DFT results

Calculations on orthorhombic Tm3Cu4Ge4 [Immm, no. 71] with GGA-PBE yield a compression modulus of 102 GPa.
Calculations on NbCoB [Pnma] (no spin) with r²SCAN yield a compression modulus of 280 GPa.
Calculations on orthorhombic KTi2VO6 [Cmcm, no. 63] with r2SCAN+rVV10 yield a compression modulus of 78 GPa.
Calculations on chalcopyrite TlCuS2 with r²SCAN yield a compression modulus of 64 GPa.
Calculations on cubic Cu3AsS4 [P-43m, no. 215] with r²SCAN yield a compression modulus of 80 GPa.
With r²SCAN, we obtain for BaTe2O7 [P2/c] a compression modulus of 64 GPa.
Calculations on rhombohedral TlNbF6 [R-3, no. 148] with r2SCAN+rVV10 yield a compression modulus of 26 GPa.
With r²SCAN, we obtain for orthorhombic BaZn5 [Cmcm, no. 63] a compression modulus of 57 GPa.
Calculations on orthorhombic vanadium oxyhydroxide [Pna21, no. 33] with r2SCAN+rVV10 yield a compression modulus of 164 GPa.
Calculations on tetragonal SrY2Al2O7 [I4/mmm, no. 139] with r²SCAN yield a compression modulus of 190 GPa.
Measurements on Ag3AuTe2 (cubic petzite, I4132) find a bulk modulus of 52 GPa (powder, high-pressure XRD). Calculations on triclinic Ag3AuTe2 [P-1, no. 2] with r2SCAN+rVV10 yield a compression modulus of 38 GPa.
With r2SCAN+rVV10, we obtain for trigonal BaBi2O6 [P-31m, no. 162] a compression modulus of 80 GPa.